Computed values

KY(TeO3)2 in Pnma, on the r2SCAN structure
functional: DD-r²SCANH with spin-orbit coupling
calculated bandgap: 5.5 eV

weissbergite (TlSbS2) in P-1
functional: LDA
remark: of the electrons alone, at long wavelengths
refr. index: 3.77
Δn: 0.616

rock-salt NaF in Fm-3m, no. 225
functional: BLYP
εs: 6
measured: static permittivity 4.9 (NaCl type)

CuAl2-type Mn2B
functional: revTPSS
remark: in its own antiferromagnetic order
total magnetic moment per atom: 0.0 μB per atom

ScMn2 Laves phase
functional: BLYP
remark: in its own antiferromagnetic order
total magnetic moment per atom: 0.0 μB per atom

Ba4Ru3O10 in Cmce, no. 64
functional: revPBE+D3
atomic volume: 15 Å^3/atom

tetragonal BiOCl in P4/nmm, no. 129, on the r2SCAN+rVV10 structure
functional: G0W0@HSE06
calculated bandgap: 4.3 eV
measured: band gap 3.46 eV (experimental value quoted from Springer Materials)

hexagonal CrH in P63/mmc, no. 194
functional: revPBE
formation energy: 0.1 eV/atom
measured: formation enthalpy -6 kJ/mol (298 to 423 K)

stibnite Sb2S3
functional: optB88-vdW
a-axis lattice constant: 11.513 Å
b: 3.893 Å
c-axis lattice parameter: 11.209 Å
measured: a = 11.311, b = 3.836, c = 11.227 Å (300 K, powder XRD, on the paper's own axes)

alpha-Bi2Mo3O12
functional: PBE0
remark: of the electrons alone, at long wavelengths
refr. index: 2.09
Δn: 0.130

FeOCl in Pmmn, no. 59
functional: HSEsol
single-crystal elastic constant C33: 5.9 GPa
single-crystal elastic constant C44: 2.2 GPa
single-crystal elastic constant C66: 58.2 GPa

K2AgVS4 in Fddd, no. 70
functional: vdW-DF2
a-axis lattice constant: 6.041 Å
b: 13.195 Å
c-axis lattice parameter: 22.366 Å
measured: a = 5.807, b = 12.939, c = 22.296 Å (diffraction, on the paper's own axes)